Simulation summary

We ran hybrid DFT (HSE06) on InIrMgZr [F-43m] ((001)-plane biaxial strain: +3%) and found that its theoretical smallest direct gap is 1.838 eV, its energy relative to the unstrained cell is 12.27 meV/atom and its mean in-plane stress, positive in tension is 3.870 GPa.

In experiments on Mg0.25Zn0.75O (alloy, wurtzite, P63mc), the band gap is 3.8 eV (film, 300 K, optical absorption). We ran hybrid DFT (HSE06) on ordered Mg₀.₂₅Zn₀.₇₅O [Pmmm] and found that its theoretical smallest direct gap is 3.247 eV.

When Ba2Sr2P2O [I4/mmm] is calculated with PBEsol+D3(BJ), the theoretical smallest direct gap is 0.406 eV.

In experiments on unstrained Cu2S3Si (Cc), the band gap is 2.56 eV (powder). We ran hybrid DFT (HSE06) on Cu₂S₃Si [Cmc2₁] (under biaxial strain of +2.25% in the (010) plane, other dimensions fixed) and found that its theoretical smallest direct gap is 2.536 eV.